formula & symmetry & method & remark & result & measured \\
\hline
V₆O₁₃ & C2/m & DFT-LDA & - & cell volume per atom 11 Å3/atom & volume = 11.49 Å³/atom (diffraction) \\
hcp Ru & P6₃/mmc & HSEsol & - & bulk modulus B 391 GPa & bulk modulus = 320.8 GPa (hcp) \\
monoclinic Bi₂O₃ & - & PBE0 & - & Debye characteristic temperature 224 K & Debye temperature = 316 K (α) \\
Pr3Ga3Ge2O10S3 & P-62c & r2SCAN+D3 & - & unit-cell parameter a 10.062 Å; lattice parameter c 7.390 Å & - \\
rock-salt BaO & Fm3̄m & HSE06+D3 & - & frequency of the highest optical mode at Γ with LO–TO splitting 425 cm⁻¹; long-wavelength LO phonon frequency ω_LO 425 cm⁻¹ & zone-centre LO phonon = 440 cm⁻¹ \\
K2CrO4 & Pnma & r2SCAN+D3 & the highest of several in any direction & long-wavelength LO phonon frequency ω_LO 994 cm⁻¹ & - \\
CuAs₂O₄ & P4₂/mbc & RPBE & it relaxed far from the starting structure; the highest polar mode's & TO(Γ) frequency 709 cm⁻¹ & - \\
MnWO₄ & P2/c & hybrid DFT (HSE06) & of the electrons alone, at long wavelengths & optical refractive index 2.14; birefringence 0.144 & refractive index = 2.22 (huebnerite, at 589 nm), size of the birefringence = 0.13 (hübnerite, single crystal, at 589 nm) \\